DFT results

formula  space group  system  theory  remark  result  lab value
monoclinic ZnAs₂  P2₁/c  gallium atom occupying a zinc lattice site (Ga_Zn) (site 1 of 2), 1 in 16  N12  doubtful: it includes the strain energy of another functional's geometry  substitution energy 0.20 eV  -
quaternary Heusler CoFeMnSi  -  -  r2SCAN-L  -  density of electronic states g(E) within roughly 0.4 eV on either side of the Fermi level 0.570 states/eV per atom; degree of spin polarisation around EF 83.50 %; largest local magnetic moment (spin contribution) 2.652 Bohr magnetons  ordered moment = 2.22 μB (polycrystal, for Mn, 295 K, XMCD sum rules)
CdHgS2  I-42d  neutral S vacancy, 32-atom cell, from the pure elements  r²SCAN  -  formation energy 1.90 eV  -
Ge5Si4C  Imm2  neutral Si vacancy (site 2 of 4), 50-atom cell, from the pure elements  r²SCAN  -  formation energy 2.73 eV  -
trigonal In₃Pd₂  P3̄m1  tantalum atom occupying a palladium lattice site (Ta_Pd), 1 in 12  r²SCAN  doubtful  substitution energy 2.94 eV  -
rhombohedral ZnGeH₆  R3̄  -  r²SCAN  -  lattice constant a 4.848 Å; unit-cell parameter c 11.88 Å  -
monoclinic MoW₄Si₁₀  C2/m  (001) surface plane, 14.8 Å film  GGA-PBEsol  -  vacuum work function 5.08 eV  -
Hf3Ru2Ni  P4/mmm  -  optPBE-vdW  -  density of electronic states g(E) within roughly 0.2 eV on either side of the Fermi level 0.698 states/eV per atom  -
rhombohedral Pb₂BaC₂O₆F₂  R3̄m  -  rVV10  -  formation enthalpy -2.12 eV/atom  -
hexagonal SnAt₂  P6₃mc  nanosheet, 3 layers  r²SCAN  -  hole conductivity effective mass (directional harmonic mean) 2.052 m₀  -
BiPdGd  -  slab cut parallel to the (110) plane, about 12 Å thick, with Y for the outermost Gd  HSE12s  -  largest local magnetic moment (spin contribution) 7.075 Bohr magnetons  -
tetragonal AgAuCa₆  I4/mmm  -  GGA-PBEsol  doubtful: it relaxed to a cell whose proportions differ from the given one's by over 8%  density of electronic states g(E) within roughly 0.4 eV on either side of the Fermi level 0.895 states/eV per atom  -
GaIn₃Se₃S  -  neutral selenium antisite on the sulfur site (Se_S) in a sheet, 32-atom cell  HISS  -  calculated largest Eg near the Fermi energy 2.719 eV; calculated HOMO-LUMO gap 2.719 eV  -
Ca2MgCu2  P-3m1  neutral H interstitial, 30-atom cell  optB88-vdW  -  density of electronic states g(E) within roughly 0.4 eV on either side of the Fermi level 0.630 states/eV per atom  -
monoclinic Pt₂S₃Se  C2/m  nanosheet, 1 layer  HSE06+D3  -  calculated direct band gap 2.476 eV  -
Ir2Si  Pnma  (001) surface, 11.5 Å film  r²SCAN  -  vacuum work function 5.04 eV  -
tetragonal RhPdSrGe₂  P4/nmm  neutral nitrogen interstitial defect (Nᵢ), 30-atom cell  r2SCAN+SOC  -  density of electronic states g(E) within roughly 0.4 eV on either side of the Fermi level 0.368 states/eV per atom  -
orthorhombic Bi₂CuCsS₄  Cmcm  chlorine atom occupying a sulfur lattice site (Cl_S) (next to 2 Cu), 12.5% Cl  HSE  -  calculated largest Eg near the Fermi energy 1.083 eV; calculated HOMO-LUMO gap 0.000 eV; net magnetic moment of the simulation cell (spin only) 1 Bohr magnetons; largest local magnetic moment (spin contribution) 0.217 Bohr magnetons  -
Sb₂Se₃  -  nanosheet  HLE17  -  E_vac − E_CBM 4.83 eV  -
monoclinic Zn₄Cd₃O₇  Cm  manganese atom occupying a zinc lattice site (Mn_Zn) (site 3 of 4), 1 in 12  r2SCAN+rVV10  -  net magnetic moment of the simulation cell (spin only) 4.92 Bohr magnetons; largest local magnetic moment (spin contribution) 4.067 Bohr magnetons  -
Ga6N2PAs3  P1  neutral Ga vacancy (site 5 of 6), 24-atom cell, from the pure elements  GGA-PBEsol  -  formation energy 2.51 eV  -
trigonal Al₃CuAu₂Hf₃  P31m  neutral gold antisite on the aluminum site (Au_Al), 27-atom cell  r2SCAN-L  -  density of electronic states g(E) within roughly 0.4 eV on either side of the Fermi level 0.388 states/eV per atom  -
hexagonal SnAgAu₆  P6̄m2  neutral silver interstitial (Agᵢ), 24-atom cell, from the pure elements  rev-vdW-DF2  doubtful: it includes the strain energy of another functional's geometry  formation energy 2.44 eV  -
orthorhombic SnZnPAs  I2₁2₁2₁  gold atom occupying a zinc lattice site (Au_Zn), 1 in 8  r²SCAN  -  lattice constant a 5.727 Å; lattice constant b 5.756 Å; unit-cell parameter c 11.65 Å; average distance from the dopant site to its 4 nearest neighbors 2.472 Å; change in average atomic volume 0.452 %  -